First-principles data

compound & space group & system & functional & remark & computed band gap [eV] & expt. \\
\hline
Co$_6$TiSi$_6$ & P6/mmm, no. 191 & - & HSE & - & 0.00 & - \\
(001)-oriented CrThS$_3$ surface & Pnma, no. 62 & d$_{slab}$ = 5.8 Å & r²SCAN & not the ground state & 1.07 & - \\
NbRh3 & Pm-3m & (111) surface, 8.9 Å film & HSE12+SOC & - & 0.00 & - \\
(010)-oriented ZnHg$_4$CdS$_6$ surface & Cm, no. 8 & d$_{slab}$ = 6.1 Å & HISS & - & 2.50 & - \\
CaNi3PdGa6 & Amm2 & - & r2SCAN+rVV10 & - & 0.00 & - \\
Pd2Ni & Immm & (110) surface, 10.8 Å film & HSE & - & 0.00 & - \\
wurtzite InSb & - & - & PBEsol0 & - & 1.15 & InSb (F-43m): band gap 0.16 eV \\
Pt$_2$S$_3$Se & C2/m, no. 12 & free-standing 2D crystal, 1 ML & DFT-LDA & - & 1.51 & - \\
(100)-oriented Cu$_3$Ag$_2$ surface & P4/mmm, no. 123 & d$_{slab}$ = 9.8 Å & GGA-PBEsol & - & 0.00 & - \\
Al$_2$GaV$_5$ & - & (100) slab, ~9 Å slab cut parallel to {110} of the tetragonal parent structure, with In occupying the outermost Al sites & HSE & - & 0.00 & - \\
(100)-oriented Ru$_2$LaGeSi surface & I4mm, no. 107 & d$_{slab}$ = 8.5 Å & HSE12 & - & 0.00 & - \\
(010)-oriented VWO$_4$ surface & Pmn2$_1$, no. 31 & d$_{slab}$ = 9.4 Å & GGA-PBEsol & - & 0.00 & - \\